DFT results

Q: What does PET-MAD-S 1.6 (machine-learned potential) give for rhombohedral MgAl7 (R-3m)?
A: The bulk modulus B is 77 GPa.

Q: What does r2SCAN+rVV10 give for gamma′-GaNi3?
A: The bulk modulus B is 206 GPa.

Task: estimate the LAK result for cubic perovskite CaSnO3.
Answer: bulk modulus B 170 GPa
In the lab, CaSnO3 (Pnma) shows a bulk modulus of 167.2 GPa (powder, ultrasonic interferometry).

Q: What does SevenNet-l3i5+D3(BJ) (machine-learned potential) give for rhombohedral Pb2HfZrO6 (R3m)?
A: The bulk modulus B is 129 GPa.

Task: estimate the PET-OMat-S (machine-learned potential) result for half-Heusler DyPtBi.
Answer: bulk modulus B 86 GPa

Q: What does PET-OMat-S (machine-learned potential) give for orthorhombic Nb2HfSi6 (C222)?
A: The bulk modulus B is 160 GPa.

Task: estimate the PET-OMat-S (machine-learned potential) result for orthorhombic ZrTi9Ge6 (Amm2).
Answer: bulk modulus B 124 GPa

Q: What does r²SCAN give for rhombohedral HfSiC2 (R3m) (remark: doubtful: the cell is unstable against strain in DFT)?
A: The bulk modulus B is 172 GPa.

Task: estimate the SevenNet-0 (machine-learned potential) result for cubic Pt3Fe (Pm-3m) (on the lattice of Ni3Fe).
Answer: bulk modulus B 1514 GPa

Q: What does RPBE give for wurtzite ZnTe (P63mc)?
A: The bulk modulus B is 34 GPa.
In the lab, ZnTe (zincblende, F-43m) shows a bulk modulus of 51 GPa.

Q: What does GGA-PBEsol give for trigonal Al2NP (P3m1)?
A: The bulk modulus B is 117 GPa.

Q: What does GGA-PBEsol give for rocksalt LaN?
A: The bulk modulus B is 129 GPa.
Experimentally, LaN (Fm-3m) has a bulk modulus of 135 GPa (rocksalt (B1), powder, 300 K, high-pressure XRD).